First-principles data

[PET-MAD corrected by r2SCAN, by classical dynamics] La1 Na1 O6 Ti2 [R32], element: O, temperature: 1200, vacancies: 2: log₁₀ of the oxygen self-diffusion coefficient (or its upper limit) from molecular dynamics with a DFT-corrected interatomic potential at 1200 K with 2% of O sites vacant = -6.55 cm²/s, log₁₀ of the 1200 K O ionic conductivity σ (O vacancy fraction 2%, may be an upper limit) = -0.91 log₁₀ of S/cm, activation energy for O diffusion with 2% O vacancies from MD with a DFT-corrected potential = 0.52 eV
[r²SCAN] Ge1 Mo1 Si1 [I4mm], H_i center (remark: in a cell of 15 atoms): binding energy (BE) of one additional H atom = -1.21 eV, V(host + one H atom) − V(host) = 3.5 Å^3
[r²SCAN] WAl3 [C2/m], (001) surface, slab: large: ΔE_CO* (r2SCAN) = -0.84 eV
[r²SCAN] As8 Co1 Os3 [C2/m], H_i center: change in total cell magnetisation on addition of one hydrogen atom = -1 μ_B
[r2SCAN+rVV10] Cs2Co3Ga13 [Pmma]: magnetic moment = 0.0 μB/atom
[r2SCAN+rVV10] Cd1 F7 Pm1 Sr1 [P-1], (1-100)-oriented surface: γ_surf = 0.8 J/m2
[r²SCAN] C2 Si1 Ti3 [P6_3/mmc]: volume = 12 A^3/atom; vs experiment: volume = 11.89 Å³/atom (diffraction)
[G0W0@r2SCAN (with r2SCAN's spin-orbit coupling added)] As2 S2 Sr3 Zn2 [C2/c]: calculated minimum direct band gap (G0W0+SOC) = 2.82 eV, calculated energy of the minimum direct gap above Eg in G₀W₀ with SO coupling = 0.00 eV
[RPBE] B1 Fe1 Mn1 [Fmmm], (131)-oriented surface: RPBE E_ads(N2, molecular) = -0.80 eV
[r²SCAN] B1 Be4 P1 S4 [R3m]: volume = 14 A^3/atom
[r2SCAN+rVV10] In1 Ir1 S3 Te1 [P3m1]: formation energy per atom = -0.4 eV/atom
[r2SCAN+rVV10] La4Ni2GaSi3BrF [R3m]: volume = 22 A^3/atom
[HSE] Li1 O4 Re1 [I4_1/acd]: calculated energy gap = 5.5 eV
[r2SCAN+rVV10] Mg12 Re1 Te16 Zn3 [I-43m]: volume = 32 A^3/atom
[rev-vdW-DF2] Br10 Hg3 Ti5 [P2_1/m]: formation energy per atom = -1.0 eV/atom
[r²SCAN] N21 Ti16 [C2/m]: formation energy per atom = -1.7 eV/atom
[r2SCANh] Mo1 O8 Si7 Sr24 [Pm]: magnetic moment = 0.0 μB/atom
[r²SCAN] Ba1 O4 Pt2 [P-1], spin-restricted: calculated density = 9.71 g/cm3, cohesive energy per atom = 4.96 eV/atom, N(EF) = 0.46 per eV per atom
[r2SCAN+rVV10] Ge1 Sb1 Te3 [R3m]: volume = 30 A^3/atom
[HSEsol] In1 Mg6 Se7 Te7 Zn7 [R3]: formation energy per atom = -0.9 eV/atom
[HSE] Ga3 In1 N4 [Cm]: calculated minimum vertical gap between the valence and conduction bands = 2.21 eV, calculated SOC-corrected band gap = 2.21 eV, calculated density = 6.39 g/cm3, E_compound − E_competing phases = 72 meV atom⁻¹; vs experiment: In0.25Ga0.75N (alloy, wurtzite, P63mc): band gap = 2.71 eV (film, spectroscopic ellipsometry); Ga3 In1 N4 (alloy, P63mc): band gap = 2.55 eV (film, 105 nm, 295 K, optical transmission)
[HSE] As4 Mg1 Sn2 Zn1 [I-4]: calculated minimum vertical gap between the valence and conduction bands = 0.98 eV, calculated SOC-corrected band gap = 0.87 eV
[HSE] In1 S2 Sm1 [R-3m] (remark: without spin-orbit coupling): hole Fermi surface complexity factor (HSE06) = 1.2, mh* in the lightest direction (HSE06) = 0.17 m0, mh* in the heaviest direction (HSE06) = 0.50 m0, smallest HSE06 direct gap between the top two valence bands near the band edge = 1.62 eV, assured HSE06 complexity factor for holes = 1.2, assured m*_DOS,h (HSE06) = 0.34 m0
[GGA-PBEsol] Na2TaAs2 [Ibam] (remark: the magnetic order is undecided): maximum local moment m_max = 0.15 μ_B, magnetization = 0.00 T, unsigned degree of spin polarisation at EF = 0.00 %, E(lowest non-FM order) − E(FM) = -2 meV per magnetic atom